Calculated properties

When the Hf<sub>2</sub>Pd(1 0 0) surface (space group No. 139) (6.5 Å thick) is calculated with BLYP, the density of states within about 0.2 eV of the Fermi level is 0.700 states/eV per atom.
We ran PBEsol on a neutral vacancy on the Br sublattice in NaYAsBr (space group No. 123) (32-atom host supercell) and found that its mean outward shift of the defect site's first shell of neighbours is -0.063 Å and its largest shift of a host atom is 0.130 Å.
We ran r²SCAN on TiMo<sub>3</sub>CN<sub>3</sub> (space group No. 156) and found that its lattice constant a is 2.874 Å and its lattice constant c is 11.32 Å.
When ordered Sn<sub>0.5</sub>Ge<sub>0.5</sub>Te<sub>0.75</sub>Se<sub>0.25</sub> (space group No. 8) is calculated with HSE06, the calculated band gap is 0.32 eV.
When ScAl<sub>2</sub>InO<sub>6</sub> (space group No. 146) is calculated with PBEsol, the volume is 10.0 Å³ per atom.
When the hcp Fe(10-10) surface (space group No. 194) (17.0 Å thick) is calculated with PBE (remark: doubtful), the density of states within about 0.2 eV of the Fermi level is 1.619 states/eV per atom.
When the (10-10) surface of MgTe (space group P63mc) (4.0 Å film) is calculated with PBE0@PBE, the calculated smallest direct gap is 4.315 eV. In the lab, bulk MgTe (F-43m) shows a band gap of 3.5 eV (quoted in the Experimental column of Table 1).
When the AuZn(10-10) surface (space group No. 194) (10.2 Å thick) is calculated with PBEsol, the surface energy is 0.69 J/m².